Calculated properties

AlHo4Se2 [Cmcm, No. 63] | r2SCAN+rVV10 (remark: 4f levels left out) | computed band gap E_g: 0.00 eV
CaNaP [P-62m, No. 189] | hybrid DFT (HSE06) | computed minimum direct band gap: 2.04 eV
TaNi [R-3m] | DFT (r2SCAN) | ΔE_f: -0.26 eV/atom
antiperovskite AlCe3N | the RPA on formation and cohesion (on r2SCAN's orbitals) | energy of formation from the elements within the RPA: -0.668 eV/atom
Al10MgO16 [P2/m, No. 10] | DFT (r2SCAN) | shear modulus: 125 GPa | elastic modulus (E): 314 GPa
Pd15Sn4Y [P4/mmm, No. 123] | DFT (r2SCAN) | magnetic moment: 0.00 μB/atom
GeIrY [Pnma, No. 62] | DFT (r2SCAN) | bulk modulus K: 145 GPa
CaO6RhSr3 [R-3c, No. 167] | DFT (r2SCAN) | ΔE_f: -2.59 eV/atom
scandium chromite [Pnma, No. 62] | hybrid DFT (HSE06) | largest atomic magnetic moment: 2.39 μB | magnetization: 0.00 T | energy of the lowest non-ferromagnetic order relative to the ferromagnetic state: -16 meV per magnetic atom [experiment: ordered moment 2.7 μB (for Cr, at 1.5 K, by neutron diffraction, on a powder)]
GeIrTb [Pnma, No. 62] | DFT (r2SCAN) | crystallographic density D_x: 12.52 g/cm³ | energy above the convex hull of competing phases: -31 meV atom⁻¹ | electronic DOS g(E_F): 0.34 per eV per atom
Ti2CrRh [P4/mmm], (103) surface | DFT (r2SCAN) | surface formation energy: 2.45 J m-2
BiScSe3 [Pnma], (001) surface | r2SCAN+rVV10 | ionization potential: 5.71 eV